Relaxed structures from a DFT study of interstitial Ni in Y2O3 (Ia-3)

They can include metastable forms and reference structures, such as a clean host or a free molecule. Learned potentials proposed many of the starting structures, and made any amorphous part.

A periodic cell (NiO48Y32, charge +2), relaxed in r2SCAN with forces of up to 0.15 eV/Å left:
81
Lattice="0 0 -10.6087 0 10.6087 0 10.6087 0 0" pbc="T T T"
O 3.806 1.394 -9.589
O 6.766 3.934 -9.582
O 1.457 6.747 -9.557
O 9.046 9.222 -9.583
O 9.491 1.539 -9.271
O 1.049 3.89 -9.273
O 6.616 1.071 -9.159
O 6.306 6.801 -9.236
O 4.195 9.116 -9.237
O 3.908 4.287 -9.125
O 9.185 6.297 -9.136
O 1.153 9.73 -8.714
Y 5.274 2.687 -8.316
Y 10.534 7.845 -8.3
Y 8.143 10.593 -8.067
Y 3.105 0.03 -7.951
Y 2.312 5.344 -7.959
Y 7.565 5.299 -7.967
Y 10.582 2.82 -7.713
Y 5.276 7.946 -7.61
Ni 0.123 0.005 -7.398
O 1.434 1.23 -7.04
O 9.187 4.259 -6.784
O 3.905 6.367 -6.786
O 6.661 9.56 -6.804
O 4.265 1.506 -6.67
O 6.34 3.801 -6.687
O 1.005 6.805 -6.671
O 9.596 9.195 -6.744
O 9.431 1.174 -6.488
O 1.487 3.964 -6.366
O 6.788 6.697 -6.353
O 3.808 9.243 -6.325
Y 2.664 2.357 -5.317
Y 7.942 3.009 -5.301
Y 5.293 5.316 -5.319
Y 10.604 5.305 -5.288
Y 2.629 7.633 -5.296
Y 7.933 8.297 -5.307
Y 5.291 10.603 -5.285
Y 10.548 0.007 -4.896
O 6.861 1.348 -4.309
O 3.811 3.925 -4.286
O 9.116 6.691 -4.266
O 1.485 9.249 -4.159
O 1.084 1.543 -3.892
O 9.554 3.785 -3.937
O 6.705 4.235 -3.869
O 4.243 6.793 -3.941
O 6.35 9.094 -3.941
O 3.933 1.053 -3.8
O 1.368 6.346 -3.803
O 9.19 9.487 -3.712
Y 5.305 2.658 -3.018
Y 0.01 7.896 -2.924
Y 2.996 5.295 -2.674
Y 8.282 5.305 -2.673
Y 2.35 0.028 -2.577
Y 7.561 10.59 -2.618
Y 10.604 2.694 -2.28
Y 5.294 7.938 -2.334
O 9.22 1.038 -1.528
O 1.374 4.282 -1.506
O 6.655 6.33 -1.524
O 3.921 9.542 -1.498
O 6.32 1.484 -1.409
O 4.261 3.806 -1.405
O 9.529 6.789 -1.377
O 1.039 9.115 -1.27
O 9.104 3.941 -1.057
O 3.781 6.684 -1.051
O 1.463 1.385 -1.005
O 6.753 9.22 -1.037
Y 5.267 0.012 -0.032
Y 10.535 0.032 -0.016
Y 7.911 2.346 -0.04
Y 2.651 3.02 -0.008
Y 5.289 5.3 -0.017
Y 10.595 5.324 -0.035
Y 7.907 7.593 -0.017
Y 2.684 8.248 -0.026

A periodic cell (NiO48Y32, charge +2, atomic moments summing to 1.9 μB), relaxed in r2SCAN with forces of up to 0.24 eV/Å left:
81
Lattice="0 0 -10.6087 0 10.6087 0 10.6087 0 0" pbc="T T T"
Y 7.935 7.614 -10.603
O 3.809 1.383 -9.574
O 6.796 3.916 -9.574
O 1.493 6.691 -9.565
O 9.119 9.255 -9.476
O 6.652 1.083 -9.151
O 9.704 1.378 -9.188
O 1.026 3.836 -9.24
O 6.331 6.798 -9.229
O 4.251 9.125 -9.231
O 3.912 4.267 -9.129
O 9.205 6.304 -9.136
O 1.317 9.602 -9.057
Y 5.277 2.69 -8.31
Y 10.588 7.792 -8.315
Y 3.097 0 -7.958
Y 8.068 0.011 -7.956
Y 2.323 5.3 -7.956
Y 7.574 5.305 -7.956
Ni 0.073 10.575 -7.951
Y 10.579 2.798 -7.608
Y 5.277 7.921 -7.604
O 1.303 0.997 -6.87
O 9.204 4.303 -6.78
O 3.911 6.343 -6.785
O 6.659 9.527 -6.764
O 4.247 1.485 -6.683
O 6.328 3.813 -6.685
O 1.026 6.767 -6.677
O 9.738 9.249 -6.74
O 9.101 1.361 -6.421
O 1.489 3.908 -6.352
O 6.796 6.696 -6.339
O 3.809 9.226 -6.341
Y 2.678 2.333 -5.293
Y 7.932 3 -5.308
Y 0 5.299 -5.273
Y 5.301 5.317 -5.294
Y 2.636 7.618 -5.298
Y 7.949 8.296 -5.288
Y 5.278 10.595 -5.268
Y 10.559 0.061 -5.123
O 6.795 1.367 -4.277
O 3.804 3.924 -4.269
O 9.114 6.69 -4.268
O 1.472 9.257 -4.252
O 1.073 1.538 -3.923
O 9.552 3.799 -3.929
O 4.25 6.806 -3.923
O 6.36 9.09 -3.93
O 3.933 1.051 -3.804
O 6.682 4.262 -3.819
O 1.376 6.346 -3.806
O 9.209 9.555 -3.788
Y 5.308 2.669 -2.996
Y 0.005 7.927 -2.996
Y 2.34 0 -2.653
Y 7.574 0.002 -2.653
Y 3.001 5.307 -2.651
Y 8.287 5.307 -2.654
Y 0.004 2.683 -2.311
Y 5.309 7.941 -2.307
O 9.21 1.054 -1.525
O 1.376 4.263 -1.503
O 6.686 6.352 -1.484
O 3.932 9.558 -1.501
O 6.36 1.515 -1.378
O 4.252 3.807 -1.383
O 9.552 6.812 -1.375
O 1.072 9.076 -1.384
O 1.472 1.354 -1.054
O 9.114 3.922 -1.041
O 3.807 6.689 -1.035
O 6.801 9.245 -1.026
Y 10.56 10.555 -0.18
Y 5.278 0.016 -0.039
Y 7.952 2.317 -0.017
Y 2.638 2.992 -0.009
Y 0.001 5.306 -0.037
Y 5.302 5.296 -0.012
Y 2.677 8.279 -0.01

A periodic cell (NiO48Y32, charge +4), relaxed in r2SCAN with forces of up to 0.10 eV/Å left:
81
Lattice="0 0 -10.6087 0 10.6087 0 10.6087 0 0" pbc="T T T"
Y 2.661 2.993 -10.607
O 3.811 1.389 -9.572
O 6.77 3.955 -9.621
O 1.476 6.679 -9.543
O 4.205 9.096 -9.263
O 8.81 9.118 -9.267
O 9.543 1.474 -9.234
O 1.046 3.8 -9.227
O 6.649 1.101 -9.097
O 3.928 4.304 -9.143
O 6.645 7.101 -9.117
O 1.348 9.624 -9.143
O 9.12 6.644 -8.803
Y 5.257 2.678 -8.307
Y 0.21 7.985 -8.242
Y 2.993 0.033 -7.973
Y 7.671 5.094 -7.983
Ni 7.956 7.955 -7.954
Y 8.239 0.207 -7.927
Y 2.312 5.269 -7.94
Y 5.095 7.926 -7.67
Y 0.047 2.623 -7.606
O 6.792 9.267 -7.1
O 1.375 0.997 -6.77
O 9.263 4.2 -6.816
O 3.956 6.287 -6.77
O 9.27 8.81 -6.791
O 4.258 1.502 -6.687
O 6.369 3.826 -6.679
O 1.1 6.814 -6.649
O 7.1 6.79 -6.64
O 3.828 9.233 -6.368
O 9.142 1.347 -6.292
O 1.492 3.914 -6.341
Y 5.226 0.035 -5.264
Y 2.643 2.309 -5.307
Y 7.974 2.991 -5.27
Y 5.266 5.227 -5.269
Y 0.004 5.297 -5.298
Y 2.679 7.604 -5.258
Y 0.034 0.037 -5.229
Y 7.928 8.24 -5.093
O 6.769 1.375 -4.307
O 3.828 3.923 -4.276
O 1.5 9.224 -4.259
O 9.099 6.649 -4.198
O 6.29 9.142 -3.955
O 1.028 1.474 -3.924
O 9.571 3.81 -3.913
O 4.305 6.769 -3.929
O 3.922 1.028 -3.827
O 6.688 4.259 -3.801
O 1.389 6.34 -3.811
O 9.234 9.543 -3.826
Y 5.307 2.643 -2.995
Y 0.034 7.938 -2.99
Y 7.604 0.046 -2.68
Y 2.995 5.307 -2.66
Y 8.307 5.257 -2.623
Y 2.309 10.604 -2.645
Y 10.605 2.659 -2.311
Y 5.269 7.972 -2.312
O 9.225 1.044 -1.502
O 1.381 4.274 -1.477
O 6.678 6.368 -1.475
O 3.914 9.571 -1.492
O 6.341 1.492 -1.39
O 4.276 3.827 -1.381
O 0.999 9.142 -1.375
O 9.622 6.77 -1.346
O 6.814 9.262 -1.103
O 1.476 1.38 -1.03
O 9.144 3.928 -0.997
O 3.802 6.686 -1.044
Y 7.983 7.671 -0.208
Y 5.268 5.263 -0.077
Y 5.298 0.006 -0.006
Y 0.039 0.076 -0.035
Y 7.938 2.311 -0.034
Y 0.079 5.268 -0.04
Y 2.625 8.306 -0.045

A periodic cell (NiO48Y32), relaxed in r2SCAN with forces of up to 0.20 eV/Å left:
81
Lattice="0 0 -10.6087 0 10.6087 0 10.6087 0 0" pbc="T T T"
Y 2.627 2.978 -10.597
O 3.85 1.386 -9.592
O 6.779 3.927 -9.572
O 1.478 6.655 -9.579
O 9.068 9.212 -9.586
O 9.524 1.522 -9.248
O 1.025 3.82 -9.231
O 6.324 6.788 -9.233
O 4.267 9.103 -9.239
O 1.328 9.442 -9.23
O 6.67 1.036 -9.119
O 3.911 4.258 -9.115
O 9.196 6.312 -9.133
Y 5.311 2.666 -8.314
Y 10.559 7.89 -8.298
Y 3.182 0.001 -7.959
Y 8.304 0.001 -7.958
Y 2.296 5.303 -7.958
Y 7.581 5.304 -7.958
Ni 0.771 10.591 -7.942
Y 10.561 2.711 -7.619
Y 5.312 7.944 -7.602
O 9.198 4.294 -6.785
O 3.91 6.353 -6.801
O 6.674 9.573 -6.796
O 1.329 1.158 -6.679
O 4.268 1.507 -6.676
O 6.324 3.821 -6.683
O 1.024 6.784 -6.685
O 9.539 9.1 -6.672
O 9.069 1.399 -6.329
O 1.479 3.95 -6.338
O 6.782 6.684 -6.344
O 3.855 9.224 -6.323
Y 5.314 0.007 -5.282
Y 2.636 2.331 -5.277
Y 7.933 3.013 -5.299
Y 5.28 5.313 -5.303
Y 10.595 5.31 -5.296
Y 2.625 7.635 -5.32
Y 7.937 8.298 -5.301
Y 10.554 0.015 -5.243
O 3.798 3.937 -4.255
O 9.095 6.681 -4.261
O 1.47 9.242 -4.26
O 6.787 1.39 -4.25
O 1.037 1.506 -3.89
O 9.55 3.814 -3.922
O 4.235 6.806 -3.934
O 6.331 9.116 -3.926
O 3.918 1.053 -3.805
O 6.658 4.274 -3.808
O 1.366 6.352 -3.814
O 9.199 9.553 -3.788
Y 5.29 2.661 -2.991
Y 10.595 7.949 -3.001
Y 2.299 0.001 -2.651
Y 7.586 0.001 -2.653
Y 2.978 5.306 -2.653
Y 8.284 5.305 -2.654
Y 10.591 2.661 -2.302
Y 5.287 7.95 -2.318
O 9.199 1.054 -1.517
O 1.366 4.257 -1.496
O 6.657 6.339 -1.5
O 3.917 9.558 -1.499
O 6.327 1.491 -1.383
O 4.237 3.805 -1.375
O 9.55 6.795 -1.383
O 1.034 9.108 -1.409
O 3.798 6.674 -1.052
O 6.784 9.22 -1.059
O 1.469 1.37 -1.041
O 9.092 3.929 -1.045
Y 10.555 10.602 -0.053
Y 7.932 2.313 -0.008
Y 5.28 5.298 -0.005
Y 10.595 5.296 -0.012
Y 7.932 7.599 -0.009
Y 2.635 8.277 -0.029
Y 5.314 10.602 -0.024

A periodic cell (NiO48Y32, charge -2, atomic moments summing to 1.4 μB), relaxed in r2SCAN with forces of up to 0.23 eV/Å left:
81
Lattice="0 0 -10.6087 0 10.6087 0 10.6087 0 0" pbc="T T T"
Y 2.606 2.958 -10.563
Y 5.265 5.306 -10.601
Y 10.586 5.314 -10.598
Y 7.948 7.601 -10.608
Y 10.596 0.083 -10.53
O 3.884 1.393 -9.614
O 6.76 3.953 -9.575
O 1.488 6.665 -9.585
O 9.057 9.223 -9.636
O 9.362 1.69 -9.286
O 4.311 9.08 -9.252
O 1.471 9.465 -9.265
O 1.015 3.85 -9.226
O 6.33 6.788 -9.229
O 6.658 1.031 -9.125
O 3.902 4.258 -9.103
O 9.205 6.34 -9.121
Y 5.319 2.65 -8.318
Y 10.607 8.018 -8.261
Ni 0.768 0.001 -7.958
Y 3.165 0 -7.957
Y 8.37 -0.001 -7.957
Y 2.272 5.305 -7.957
Y 7.606 5.304 -7.958
Y 10.606 2.592 -7.654
Y 5.319 7.959 -7.597
O 9.205 4.27 -6.793
O 3.902 6.351 -6.811
O 6.657 9.578 -6.79
O 1.471 1.146 -6.651
O 4.311 1.529 -6.662
O 6.331 3.821 -6.686
O 1.016 6.76 -6.689
O 9.362 8.917 -6.628
O 9.057 1.386 -6.278
O 1.488 3.945 -6.33
O 6.761 6.655 -6.34
O 3.883 9.216 -6.301
Y 2.607 7.65 -5.35
Y 10.596 10.527 -5.385
Y 5.325 0.018 -5.295
Y 2.636 2.322 -5.266
Y 7.949 3.009 -5.306
Y 5.265 5.302 -5.315
Y 10.587 5.296 -5.318
Y 7.885 8.259 -5.257
O 6.789 1.4 -4.238
O 3.8 3.945 -4.24
O 9.089 6.656 -4.245
O 1.48 9.216 -4.235
O 1.023 1.487 -3.905
O 9.548 3.813 -3.923
O 4.237 6.806 -3.943
O 6.298 9.144 -3.898
O 3.914 1.053 -3.796
O 6.651 4.277 -3.806
O 1.361 6.344 -3.82
O 9.201 9.53 -3.793
Y 5.282 2.654 -2.99
Y 10.592 7.963 -2.991
Y 2.269 -0.001 -2.654
Y 7.614 0.001 -2.655
Y 2.97 5.305 -2.653
Y 8.284 5.305 -2.652
Y 10.59 2.646 -2.314
Y 5.279 7.955 -2.317
O 9.199 1.079 -1.513
O 1.361 4.264 -1.488
O 6.65 6.334 -1.501
O 3.914 9.558 -1.509
O 6.298 1.466 -1.409
O 4.237 3.803 -1.365
O 9.547 6.798 -1.383
O 1.023 9.123 -1.4
O 1.48 1.393 -1.073
O 9.089 3.954 -1.058
O 3.8 6.665 -1.064
O 6.789 9.209 -1.071
Y 7.885 2.35 -0.049
Y 2.635 8.288 -0.04
Y 5.326 10.591 -0.011

A periodic cell (NiO48Y32, charge -4, atomic moments summing to 2.5 μB), relaxed in r2SCAN:
81
Lattice="0 0 -10.6087 0 10.6087 0 10.6087 0 0" pbc="T T T"
Y 10.595 0.097 -10.55
Y 5.241 5.299 -10.6
Y 10.57 5.323 -10.595
Y 7.94 7.597 -10.596
Y 2.592 2.965 -10.548
O 3.897 1.392 -9.62
O 6.758 3.943 -9.571
O 1.487 6.677 -9.58
O 9.06 9.235 -9.63
O 9.358 1.689 -9.29
O 4.305 9.09 -9.259
O 1.467 9.462 -9.272
O 0.998 3.864 -9.22
O 6.314 6.786 -9.228
O 6.654 1.022 -9.131
O 3.9 4.242 -9.093
O 9.201 6.356 -9.113
Y 5.326 2.656 -8.297
Y 10.601 8.009 -8.236
Ni 0.777 0.007 -7.959
Y 3.17 0.028 -7.954
Y 2.293 5.319 -7.958
Y 7.625 5.296 -7.955
Y 8.344 10.593 -7.949
Y 0.002 2.599 -7.66
Y 5.319 7.964 -7.609
O 9.232 4.253 -6.785
O 3.931 6.373 -6.805
O 6.634 9.589 -6.781
O 4.295 1.549 -6.669
O 6.36 3.839 -6.682
O 1.04 6.75 -6.68
O 1.447 1.143 -6.612
O 9.334 8.89 -6.619
O 1.52 3.929 -6.43
O 6.796 6.68 -6.434
O 9.046 1.363 -6.29
O 3.865 9.23 -6.313
Y 10.57 10.5 -5.378
Y 5.296 0.046 -5.3
Y 7.948 2.997 -5.311
Y 2.611 7.647 -5.344
Y 2.546 2.39 -5.172
Y 0.077 5.213 -5.24
Y 5.372 5.391 -5.226
Y 7.839 8.206 -5.189
O 6.782 1.394 -4.252
O 3.922 3.948 -4.29
O 9.213 6.652 -4.29
O 1.473 9.208 -4.25
O 0.935 1.362 -3.894
O 9.473 3.813 -3.922
O 4.155 6.809 -3.94
O 6.251 9.235 -3.894
O 3.878 1.07 -3.793
O 6.675 4.195 -3.78
O 1.378 6.408 -3.795
O 9.177 9.513 -3.785
Y 5.282 2.649 -3.001
Y 10.594 7.96 -2.998
Y 7.615 0.011 -2.66
Y 2.913 5.216 -2.721
Y 8.228 5.386 -2.722
Y 2.259 10.594 -2.659
Y 0.043 2.73 -2.373
Y 5.347 7.864 -2.377
O 9.21 1.101 -1.526
O 3.924 9.541 -1.525
O 6.309 1.46 -1.407
O 4.225 3.77 -1.366
O 1.366 4.309 -1.376
O 6.656 6.282 -1.386
O 9.532 6.826 -1.384
O 1.027 9.129 -1.398
O 1.492 1.408 -1.081
O 9.085 3.986 -1.071
O 3.794 6.639 -1.076
O 6.802 9.196 -1.078
Y 7.907 2.37 -0.075
Y 2.649 8.275 -0.064
Y 5.321 10.579 -0.037

A periodic cell (NiO48Y32, charge -3, atomic moments summing to 2 μB), relaxed in r2SCAN:
81
Lattice="0 0 -10.6087 0 10.6087 0 10.6087 0 0" pbc="T T T"
Y 2.599 2.952 -10.561
Y 5.255 5.302 -10.579
Y 7.946 7.591 -10.597
Y 10.592 0.077 -10.54
O 3.891 1.389 -9.624
O 6.751 3.94 -9.559
O 1.499 6.659 -9.597
O 9.058 9.226 -9.624
O 9.36 1.685 -9.285
O 4.306 9.081 -9.261
O 1.466 9.452 -9.27
O 1.01 3.855 -9.229
O 6.322 6.788 -9.222
O 6.651 1.022 -9.123
O 3.896 4.237 -9.087
O 9.209 6.335 -9.127
Y 5.324 2.653 -8.299
Y 10.595 8.008 -8.253
Y 3.168 0.004 -7.97
Y 2.29 5.31 -7.955
Y 7.609 5.299 -7.957
Ni 0.771 10.607 -7.96
Y 8.346 10.59 -7.945
Y 10.607 2.595 -7.658
Y 5.319 7.959 -7.605
O 9.215 4.262 -6.8
O 3.92 6.365 -6.796
O 6.64 9.582 -6.783
O 4.289 1.54 -6.671
O 6.345 3.831 -6.667
O 1.032 6.761 -6.701
O 1.459 1.138 -6.636
O 9.348 8.896 -6.613
O 6.782 6.672 -6.417
O 9.057 1.374 -6.285
O 1.503 3.941 -6.349
O 3.867 9.225 -6.312
Y 10.577 10.517 -5.379
Y 5.315 0.034 -5.302
Y 2.637 2.34 -5.266
Y 7.951 2.999 -5.304
Y 10.604 5.293 -5.325
Y 2.61 7.646 -5.348
Y 5.353 5.388 -5.221
Y 7.836 8.22 -5.195
O 9.194 6.671 -4.295
O 6.787 1.4 -4.248
O 3.814 3.96 -4.225
O 1.474 9.22 -4.244
O 1.016 1.5 -3.904
O 9.547 3.829 -3.936
O 4.151 6.828 -3.927
O 6.261 9.24 -3.893
O 3.9 1.066 -3.806
O 6.666 4.191 -3.781
O 1.363 6.332 -3.816
O 9.19 9.528 -3.78
Y 5.274 2.649 -2.985
Y 10.598 7.959 -3.002
Y 2.273 0 -2.658
Y 7.607 0.008 -2.659
Y 8.23 5.385 -2.718
Y 2.962 5.304 -2.649
Y 5.368 7.88 -2.37
Y 10.569 2.666 -2.322
O 9.197 1.09 -1.511
O 1.353 4.26 -1.488
O 3.925 9.554 -1.528
O 6.301 1.462 -1.403
O 6.663 6.278 -1.384
O 9.543 6.814 -1.394
O 1.033 9.125 -1.406
O 4.227 3.79 -1.35
O 1.472 1.395 -1.075
O 9.071 3.97 -1.068
O 3.814 6.655 -1.067
O 6.808 9.195 -1.076
Y 7.887 2.362 -0.051
Y 2.651 8.285 -0.063
Y 10.577 5.314 -0.005
Y 5.325 10.572 -0.032

A periodic cell (NiO48Y32, charge -1, atomic moments summing to 0.6 μB), relaxed in r2SCAN with forces of up to 0.21 eV/Å left:
81
Lattice="0 0 -10.6087 0 10.6087 0 10.6087 0 0" pbc="T T T"
Y 10.597 0.067 -10.594
Y 2.603 2.954 -10.561
Y 7.949 7.613 -10.603
O 3.903 1.395 -9.622
O 6.769 3.94 -9.571
O 1.484 6.666 -9.576
O 9.079 9.237 -9.575
O 9.411 1.572 -9.253
O 1.329 9.432 -9.265
O 1.006 3.863 -9.234
O 6.33 6.791 -9.233
O 4.276 9.092 -9.246
O 6.649 1.03 -9.12
O 3.904 4.258 -9.107
O 9.204 6.334 -9.121
Y 5.313 2.669 -8.318
Y 10.589 7.951 -8.256
Ni 0.893 0.005 -7.959
Y 3.232 0 -7.959
Y 2.284 5.306 -7.958
Y 7.597 5.306 -7.958
Y 8.282 10.606 -7.957
Y 10.59 2.663 -7.659
Y 5.313 7.939 -7.598
O 9.202 4.277 -6.793
O 3.904 6.35 -6.805
O 6.646 9.579 -6.794
O 4.274 1.516 -6.67
O 6.332 3.817 -6.683
O 1.009 6.751 -6.681
O 9.41 9.033 -6.659
O 1.324 1.181 -6.648
O 9.076 1.372 -6.34
O 1.484 3.947 -6.339
O 6.768 6.668 -6.343
O 3.899 9.213 -6.296
Y 5.318 0.009 -5.271
Y 2.623 2.328 -5.271
Y 7.95 2.997 -5.309
Y 5.269 5.304 -5.305
Y 10.59 5.296 -5.303
Y 2.605 7.653 -5.349
Y 7.909 8.276 -5.279
Y 10.594 10.543 -5.322
O 9.09 6.666 -4.253
O 6.796 1.392 -4.246
O 3.793 3.936 -4.248
O 1.48 9.223 -4.23
O 1.031 1.489 -3.901
O 9.545 3.808 -3.925
O 4.236 6.806 -3.939
O 6.32 9.129 -3.908
O 3.918 1.058 -3.8
O 6.657 4.272 -3.812
O 1.362 6.345 -3.816
O 9.204 9.533 -3.792
Y 5.287 2.662 -2.989
Y 10.596 7.953 -2.99
Y 2.288 -0.001 -2.654
Y 7.615 0.002 -2.655
Y 2.973 5.305 -2.651
Y 8.28 5.303 -2.652
Y 10.593 2.655 -2.317
Y 5.284 7.947 -2.317
O 9.203 1.075 -1.513
O 1.362 4.261 -1.492
O 6.657 6.339 -1.494
O 3.919 9.553 -1.505
O 6.32 1.48 -1.399
O 4.236 3.801 -1.367
O 9.542 6.804 -1.381
O 1.031 9.121 -1.405
O 1.482 1.388 -1.08
O 3.794 6.673 -1.055
O 6.799 9.217 -1.065
O 9.092 3.943 -1.049
Y 7.91 2.331 -0.027
Y 5.269 5.302 -0.002
Y 10.592 5.316 -0.005
Y 2.623 8.282 -0.037
Y 5.321 10.598 -0.035

A periodic cell (NiO48Y32, charge +1, atomic moments summing to 1 μB), relaxed in r2SCAN with forces of up to 0.20 eV/Å left:
81
Lattice="0 0 -10.6087 0 10.6087 0 10.6087 0 0" pbc="T T T"
Y 2.647 8.292 -10.599
O 3.808 1.392 -9.572
O 6.768 3.938 -9.575
O 1.467 6.682 -9.573
O 9.064 9.217 -9.583
O 9.518 1.523 -9.249
O 1.026 3.832 -9.241
O 6.317 6.801 -9.229
O 4.246 9.127 -9.224
O 6.644 1.068 -9.135
O 3.904 4.272 -9.119
O 9.185 6.301 -9.147
O 1.328 9.579 -9.024
Y 5.289 2.682 -8.308
Y 10.557 7.831 -8.337
Y 8.219 0.023 -7.996
Y 2.302 5.308 -7.952
Y 7.572 5.305 -7.959
Y 3.102 0.018 -7.946
Y 10.566 2.732 -7.638
Y 5.296 7.953 -7.601
Ni 0.339 10.395 -7.593
O 1.411 1.128 -6.851
O 9.201 4.284 -6.792
O 3.902 6.368 -6.794
O 6.681 9.568 -6.79
O 4.279 1.503 -6.673
O 6.326 3.827 -6.684
O 1.008 6.784 -6.688
O 9.623 9.192 -6.742
O 9.146 1.366 -6.353
O 1.476 3.937 -6.349
O 6.79 6.702 -6.344
O 3.826 9.243 -6.331
Y 5.305 0.005 -5.282
Y 2.666 2.34 -5.301
Y 7.934 3.006 -5.307
Y 5.286 5.327 -5.302
Y 10.595 5.307 -5.29
Y 2.615 7.644 -5.314
Y 7.95 8.314 -5.311
Y 10.546 0.064 -5.058
O 6.802 1.379 -4.258
O 3.801 3.94 -4.268
O 9.106 6.699 -4.265
O 1.467 9.264 -4.205
O 1.066 1.543 -3.897
O 9.543 3.808 -3.93
O 4.225 6.815 -3.934
O 6.352 9.104 -3.933
O 3.922 1.056 -3.802
O 6.669 4.267 -3.828
O 1.36 6.365 -3.811
O 9.2 9.547 -3.771
Y 5.294 2.671 -2.998
Y 10.602 7.938 -2.962
Y 2.977 5.316 -2.66
Y 8.275 5.315 -2.667
Y 2.322 0.018 -2.609
Y 7.572 0.001 -2.632
Y 10.591 2.682 -2.293
Y 5.28 7.957 -2.318
O 9.209 1.049 -1.513
O 1.363 4.269 -1.5
O 6.648 6.348 -1.508
O 3.909 9.563 -1.481
O 6.324 1.499 -1.386
O 4.24 3.823 -1.386
O 9.538 6.796 -1.378
O 1.032 9.119 -1.331
O 9.091 3.935 -1.059
O 1.46 1.381 -1.022
O 3.778 6.7 -1.041
O 6.763 9.232 -1.046
Y 5.287 0.011 -0.014
Y 10.541 0.011 -0.028
Y 7.92 2.336 -0.017
Y 2.636 3.005 0
Y 5.277 5.313 -0.005
Y 10.587 5.294 -0.026
Y 7.914 7.604 -0.014

A periodic cell (NiO48Y32, charge +3, atomic moments summing to 1 μB), relaxed in r2SCAN with forces of up to 0.11 eV/Å left:
81
Lattice="0 0 -10.6087 0 10.6087 0 10.6087 0 0" pbc="T T T"
Y 2.663 3.001 -10.607
O 3.808 1.386 -9.572
O 6.76 3.914 -9.623
O 1.471 6.69 -9.539
O 4.212 9.107 -9.258
O 8.821 9.113 -9.272
O 9.556 1.479 -9.233
O 1.039 3.815 -9.227
O 6.442 6.881 -9.244
O 6.658 1.079 -9.094
O 3.92 4.29 -9.134
O 1.348 9.619 -9.139
O 9.098 6.632 -8.831
Y 5.261 2.664 -8.312
Y 0.172 8.008 -8.221
Y 2.995 0.024 -7.97
Y 7.637 5.11 -8.002
Ni 7.956 7.955 -7.956
Y 8.275 0.192 -7.91
Y 2.309 5.278 -7.942
Y 5.131 7.903 -7.69
Y 0.042 2.638 -7.601
O 6.814 9.279 -7.081
O 1.383 1.012 -6.777
O 9.254 4.223 -6.818
O 3.955 6.292 -6.772
O 4.265 1.487 -6.686
O 6.356 3.823 -6.679
O 1.092 6.804 -6.653
O 9.47 9.03 -6.668
O 7.092 6.798 -6.64
O 3.833 9.22 -6.372
O 9.152 1.388 -6.289
O 1.496 3.916 -6.34
Y 5.243 0.019 -5.276
Y 2.641 2.301 -5.305
Y 7.973 2.999 -5.276
Y 5.274 5.24 -5.272
Y 0.007 5.299 -5.298
Y 2.673 7.603 -5.267
Y 0.017 10.606 -5.268
Y 7.988 8.287 -5.139
O 6.778 1.368 -4.305
O 3.835 3.922 -4.282
O 1.509 9.22 -4.251
O 9.109 6.662 -4.215
O 6.32 9.129 -3.965
O 1.039 1.481 -3.92
O 9.572 3.816 -3.914
O 4.295 6.772 -3.934
O 3.933 1.019 -3.832
O 6.688 4.257 -3.807
O 1.389 6.336 -3.805
O 9.247 9.555 -3.775
Y 5.308 2.646 -2.991
Y 0.033 7.94 -2.978
Y 7.606 0.032 -2.67
Y 3.002 5.302 -2.653
Y 2.303 0.001 -2.65
Y 8.306 5.27 -2.634
Y 10.604 2.656 -2.312
Y 5.271 7.97 -2.325
O 9.224 1.045 -1.495
O 1.37 4.283 -1.472
O 6.665 6.356 -1.528
O 3.915 9.575 -1.498
O 6.341 1.486 -1.389
O 4.265 3.821 -1.383
O 1.009 9.139 -1.369
O 9.592 6.781 -1.338
O 3.794 6.692 -1.052
O 6.803 9.248 -1.088
O 1.468 1.38 -1.021
O 9.134 3.933 -0.998
Y 7.924 7.624 -0.164
Y 5.296 0.003 -0.005
Y 0.029 0.062 -0.031
Y 7.939 2.303 -0.027
Y 0.06 5.283 -0.028
Y 5.286 5.305 -0.036
Y 2.63 8.308 -0.036
